Computed values

- SiP$_{4}$SeCl$_{2}$(10$\bar{2}$) slab in P2$_{1}$/c: r²SCAN+rVV10 surface energy γ 0.28 J/m^2
- AgBS$_{2}$ in R3c: r²SCAN+rVV10 mean atomic volume 18.2 Å³ per atom
- beta-V$_{2}$N(10$\bar{1}$1) slab: DFT-r2SCAN surface energy γ 2.95 J/m^2
- Ba$_{2}$Sr$_{4}$PbFe$_{4}$O$_{10}$Cl$_{6}$ in P4/mmm: r²SCAN+U crystal density 4.76 g/cm³, E$_{hull}$ (compound itself excluded from the hull) 52 meV atom⁻¹
- Zn$_{4}$SeS$_{3}$ in R3m: Boltzmann equation in the hybrid HSE06 coherence fraction κ$_{C}$/κ$_{L}$ at 300 K (HSE06, BTE) 2.00 %, ratio of largest to smallest principal lattice thermal conductivity at 300 K from the phonon Boltzmann equation at the HSE06 level 1.13, smallest principal value of the lattice thermal conductivity tensor at 300 K (HSE06) 16.8 W m⁻¹ K⁻¹, phonon ⟨Γ/ω⟩ at 300 K (HSE06, BTE) 1.70 %, orientationally averaged κ$_{ph}$ at T = 300 K from the BTE with HSE06 force constants 18.28 W m⁻¹ K⁻¹
- Na$_{2}$CuAsS$_{4}$ in Pc: r²SCAN+rVV10 bulk elastic modulus 31 GPa
- Y$_{5}$Ga$_{2}$Pb$_{13}$ in Pm: DFT-r2SCAN magnetic moment 0.00 μB/atom
- Ni3Sn4 in C2/m: DFT-r2SCAN mean atomic volume 17.7 Å³ per atom; vs experiment: volume = 17.86 Å³/atom (diffraction)